Calculated properties

* Mg₂SnGeO₄ (space group Cm), -3% [100] uniaxial strain: PBE0@PBE calculated E_g (direct) 3.913 eV
* rock-salt barium monosulfide: GW (G₀W₀@LDA) calculated E_g (direct) 3.702 eV [experiment: smallest direct gap 3.94 eV (NaCl structure, 2 K, at X)]
* CsKI₂ (space group R-3m), at 2 GPa: GW (G₀W₀@PBE) calculated E_g (direct) 6.298 eV
* ScGa₃Al₂N₆ (space group Cm), under uniaxial strain of +1.5% in the [100] direction, other dimensions fixed: optB88-vdW calculated E_g (direct) 2.630 eV
* cubic gallium monoarsenide, under biaxial strain of -0.75% in the (001) plane: HSE06 calculated E_g (direct) 1.079 eV [experiment: unstrained GaAs (cubic, F-43m): band gap 1.42 eV (direct)]
* lead zirconate titanate 50/50 (Pb₂ZrTiO₆) (space group P4mm), under biaxial strain of +1.2% in the (001) plane: HSE06 calculated E_g (direct) 3.275 eV
* Al₂PAs (space group R3m), at 2 GPa: SCAN calculated E_g (direct) 2.585 eV
* Sn₂GeSi₅ (space group Cm): PBEsol (remark: doubtful: the gap is so narrow that the bands may be crossed or inverted) calculated E_g (direct) 0.071 eV
* NaNO2 (space group Imm2): HSE06@PBE calculated E_g (direct) 4.582 eV [experiment: optical gap 3.14 eV (single crystal, 298 K, approximate, optical absorption edge)]
* HfTi₂SiO₈ (space group C2/m), under biaxial strain of -1% in the (001) plane: PBE calculated E_g (direct) 1.879 eV
* Al₆P₅As (space group P-4m2), at 3 GPa: PBE0@PBE calculated E_g (direct) 2.781 eV
* HfPtS₂Se₂ (space group P2/m): LDA (remark: doubtful: the gap is so narrow that the bands may be crossed or inverted) calculated E_g (direct) 0.318 eV
* NaCl-type lithium iodide, at 1 GPa: GW (G₀W₀@PBE) calculated E_g (direct) 6.117 eV [experiment: LiI (Fm-3m) at ambient pressure: band gap 6.0 eV]
* Be₂MgZn₂O₅ (space group Cm), under biaxial strain of +3% in the (001) plane: HSE06@PBE calculated E_g (direct) 4.204 eV
* CaGa2P2 (space group P63/mmc), at 2 GPa: PBE calculated E_g (direct) 0.848 eV
* boron nitride (BN) (space group Fmm2): GW (G₀W₀@PBE) calculated E_g (direct) 6.247 eV [experiment: BN (hexagonal (h-BN), P63/mmc): smallest direct gap 6.4 eV (film, 300 K, photocurrent spectroscopy)]